According to r2SCAN, FeCuAl in P4/nmm has a calculated band gap of 0.00 eV. At the r2SCAN level, CrMo₂Si in Ama2 shows a calculated band gap of 0.00 eV. According to AM05, CsScGeBr₆ in P312 has a calculated band gap of 2.74 eV. At the PBEsol level, Y₃Zr₃Sb₅As in Cm shows a calculated band gap of 0.00 eV. According to r2SCAN, GaB3As3Sb in P3m1 has a calculated band gap of 0.22 eV. According to PBEsol, ordered Sn₀.₁₂₅Ge₀.₇₅Si₀.₁₂₅ in P3m1 (at a pressure of 1 GPa) has a calculated band gap of 0.00 eV. At the PBEsol level, InAl₅P₄As₂ in P3m1 (keeping the InAl₅P₄Sb₂ lattice) shows a calculated band gap of 0.70 eV. According to RS-DDH, In₅AlP₄As₂ in P3m1 has a calculated band gap of 0.68 eV. At the HSEsol level, calcium pyrovanadate in P1̄ (+1% biaxial strain parallel to (001)) shows a calculated band gap of 4.48 eV. Experimentally, unstrained Ca2V2O7 (P-1) has a band gap of 2.67 eV (powder, UV-visible absorption edge). At the HSE06 level, Cs₂RbBr₃F₆ in C2/m shows a calculated band gap of 4.82 eV. At the LDA level, WMo₂ in Fd3̄m (keeping the WCr₂ lattice) shows a calculated band gap of 0.00 eV. According to HSE06, Cr₂W in Fmmm has a calculated band gap of 0.00 eV. At the r2SCAN level, Nb3TiC4 in Cmmm shows a calculated band gap of 0.00 eV. According to HSE06, Ta₂TiCN₂ in Ama2 has a calculated band gap of 0.00 eV. At the PBEsol level, BaAg4Sb2 in R-3m shows a calculated band gap of 0.00 eV. At the HSE06 level, CdHg₆Se₇ in R3m shows a calculated band gap of 0.00 eV. According to HSE06, YPtAu2 in I4/mmm has a calculated band gap of 0.00 eV. At the HSE12s level, Sc₂Zr₂Si₃GeAs₄ in Fmm2 shows a calculated band gap of 0.00 eV. According to RS-DDH, β-SrGeP₂O₈ (-0.5% [010] uniaxial strain) has a calculated band gap of 8.28 eV. At the vdW-DF3-opt2 level, W2ZnO4 in Fd-3m (-1.5% biaxial strain in the (111) plane) shows a calculated band gap of 0.00 eV. At the PBE0-1/3+SOC level, TlTeH in P-1 shows a calculated band gap of 0.78 eV. At the HSE06 level, HfTiSe₂Te₂ in P3m1 (-1% biaxial strain parallel to (0001)) shows a calculated band gap of 0.00 eV. According to HSE06, Mn₂AuGe in P4/mmm has a calculated band gap of 0.00 eV. According to RS-DDH, Zn₆SeSTe₄ in I222 (-2.4% biaxial strain parallel to (010)) has a calculated band gap of 0.93 eV. According to r²SCAN+rVV10, Bi₂OSe₂ in C2/m (keeping the Bi₂OS₂ lattice) has a calculated band gap of 0.94 eV. At the DD-r²SCANH level, CaCd2ZnSe4 in R3m shows a calculated band gap of 2.29 eV. According to PBEsol, Sb₃AlNAs₃ in Cm (keeping the In₃AlNAs₃ lattice) has a calculated band gap of 0.00 eV. According to PBEsol0, MgZn₃Se₂Te₂ in P3m1 (-3.6% (0001) biaxial strain, out-of-plane dimension fixed) has a calculated band gap of 2.28 eV. At the B3LYP level, ordered Mg₀.₈Zn₀.₂O in Immm (at a pressure of 4 GPa) shows a calculated band gap of 5.77 eV. At the evGW0@r²SCAN level, CaZn₇O₈ in P3m1 shows a calculated band gap of 3.02 eV. According to HSE06, In₂Al₂SbAs₃ in P4̄m2 has a calculated band gap of 1.03 eV. According to HSE06+D3(BJ), Hf₃Se₂ in I4/mmm (+1% [110] uniaxial strain) has a calculated band gap of 0.00 eV.